Simulation summary

| formula | symmetry | case | theory | remark | result | measured |
|---|---|---|---|---|---|---|
| MoNb2Ge2 | #127 | - | AM05 | - | DOS within ~0.2 eV of E_F 0.642 states/eV per atom | - |
| CuPdZr2 | #123 | uniaxially strained by -1% along [110] | GGA-PBEsol | - | average volume per atom 17.4 Å^3/atom | - |
| Sc6Mg2O | #225 | - | PET-OMat-S (machine-learned potential) | - | average volume per atom 21.0 Å^3/atom | - |
| TaScMg | #107 | lattice fixed to that of MgScZr | MACE-MPA-0 (machine-learned potential) | - | arithmetic mean of the Voigt and Reuss shear moduli 24.38 GPa; E_VRH 61.98 GPa; elastic tensor component C11 90.96 GPa; elastic tensor component C12 18.97 GPa; elastic tensor component C13 39.24 GPa; elastic tensor component C33 45.05 GPa | - |
| W3S2Te4 | #156 | - | GAM | doubtful: it includes the strain energy of another functional's geometry | formation energy per atom 0.14 eV per atom | - |
| Re3SnS4Te4 | R3m | - | r²SCAN | - | DOS within ~0.4 eV of E_F 0.394 states/eV per atom | - |
| Ti2W3Ta3 | #71 | - | GGA-PBEsol | - | theoretical E_g 0.00 eV | - |
| MoPd8 | I4/mmm | - | MEAM (force field) | - | lowest q = 0 optical phonon frequency ν_opt (minus sign if imaginary) 107.4 cm-1 | - |
| ordered In0.5Ga0.5Se0.25Te0.75 | #160 | - | r²SCAN | - | formation energy per atom -0.33 eV per atom | - |
| W2MoSe3STe2 | P1 | P1 order with 38% unlike pairs | HSE06+D3 | - | E_rel (reference: Cm ordering, 42% unlike pairs) -4.612 meV/atom | - |
| C15 V2Ta | - | - | r²SCAN | - | DOS within ~0.2 eV of E_F 1.596 states/eV per atom; arithmetic mean of the Voigt and Reuss shear moduli 33.83 GPa; E_VRH 96.26 GPa; elastic tensor component C11 267.1 GPa; elastic tensor component C12 178.1 GPa; elastic tensor component C44 28.12 GPa | shear modulus = 47.8 GPa (10 K, resonant ultrasound spectroscopy); V2Ta (alloy, Im-3m): Young's modulus = 143.8 GPa (295 K, resonant ultrasound spectroscopy) |
| NiCo2Rh | #25 | biaxial ε_∥ = +1.5%, (001) plane | GGA-PBEsol | - | orbital contribution to the magnetic moment of the most magnetic element 0.077 μB; ΔE vs. the undeformed cell 6.379 meV/atom; ⟨σ_∥⟩ (tension positive) 6.169 GPa | - |
| V2NbZrGe2 | #99 | - | PET-OMat-S (machine-learned potential) | - | lowest q = 0 optical phonon frequency ν_opt (minus sign if imaginary) 109.2 cm-1 | - |
| Al7As5Sb2 | #160 | - | GGA-PBEsol | - | average volume per atom 24.7 Å^3/atom | - |
| Ga3Zn3Hf | #166 | biaxial ε_∥ = -1.5%, (0001) plane | WC | - | DOS within ~0.2 eV of E_F 0.258 states/eV per atom | - |
| CdAuCaGe2 | #119 | - | MACE-MPA-0 (machine-learned potential) | - | lowest q = 0 optical phonon frequency ν_opt (minus sign if imaginary) 33.01 cm-1 | - |
| NbO2 | I41/amd | - | PET-OMat-S (machine-learned potential) | - | average volume per atom 12.4 Å^3/atom | NbO2 (I41/a): volume = 11.69 Å³/atom (diffraction) |
| Ni4PdPtFe2 | #25 | - | rMS-RPBEl | doubtful: it includes the strain energy of another functional's geometry | formation energy per atom -0.16 eV per atom | - |
| C18H10F3NO6S4 | #2 | at 3 GPa | HSE06+D3(BJ) | - | m_e* 6.15 m_e | - |
| Ni2CdBr6 | #162 | - | HLE16 | doubtful | harmonic average of the effective mass of holes over crystal directions 2.696 m_e | - |
| Sn2Te | #63 | - | HSE06 | doubtful: it includes the strain energy of another functional's geometry | formation energy per atom 0.05 eV per atom | - |
| PtCuRuTa | #47 | - | SevenNet-0 (machine-learned potential) | doubtful: it relaxed to a cell whose proportions differ from the given one's by over 8%; without LO-TO splitting | ω_max(Γ) 196 cm-1 | - |
| ZnMg2S2Te | #36 | - | PET-OMat-S (machine-learned potential) | - | formation energy per atom -1.05 eV per atom | - |
| AlGa3NSb3 | #160 | - | r²SCAN | - | formation energy per atom -0.01 eV per atom | - |